Calculated properties

IrRu5V2 in Amm2 by HSE06 → E_f -0.23 eV per atom
PtCuY2 in Fm-3m by r2SCAN → E_f -0.80 eV per atom
TiSTe in R-3m by rVV10 (remark: without LO-TO splitting) → top zone-centre optical mode 336 cm⁻¹
Ca3SiF2 in Cmcm by HSE06 → computed VBM–CBM gap 1.58 eV
In5Sr in P6/mmm by HSE06 → average DOS within approximately ±0.2 eV of the Fermi level 0.482 states/eV per atom
Al5GaP5As in Cm, +2% biaxial strain in the (001) plane by GFN1-xTB (tight binding) → volume per atom 22.2 A^3/atom
zircon-type LuPO4 in I41/amd by r2SCAN → unit-cell parameter a 6.796 Å, unit cell dimension c 5.955 Å, crystallographic density Dx 6.519 g/cc, average nearest-neighbor distance 1.660 Å; vs observed: a = 6.783, c = 5.947 Å (diffraction), density 6.5 g/cm³ (single crystal, Ce-activated)
Ga2Sc6N in Fm-3m, -0.5% biaxial strain in the (001) plane by LDA → average DOS within approximately ±0.2 eV of the Fermi level 0.839 states/eV per atom
AuSr2As in R-3m by r2SCAN → hole effective mass (harmonic mean over directions) 0.456 m_0, relative energy vs. the Fm-3m polymorph 39.36 meV atom⁻¹
LiPd3Pt2 in P4/mmm by PBEsol → average DOS within approximately ±0.4 eV of the Fermi level 1.181 states/eV per atom, frequency of the highest optical mode at Γ in the computed cell 439.5 cm⁻¹
AgCu3Cl4 in I-42m by PBEsol (remark: without LO-TO splitting) → top zone-centre optical mode 252 cm⁻¹
MgGeP2 in I-42d, +1% biaxial strain in the (100) plane by r2SCAN (remark: without LO-TO splitting) → top zone-centre optical mode 384 cm⁻¹